DFT-LDA run on L12 YPd3 finished: atomic volume = 16.2 Å^3/atom [lab value: volume 16.74 Å³/atom (diffraction)]
GGA-PBE run on trigonal InGa3As4 in P3m1 finished: atomic volume = 25.2 Å^3/atom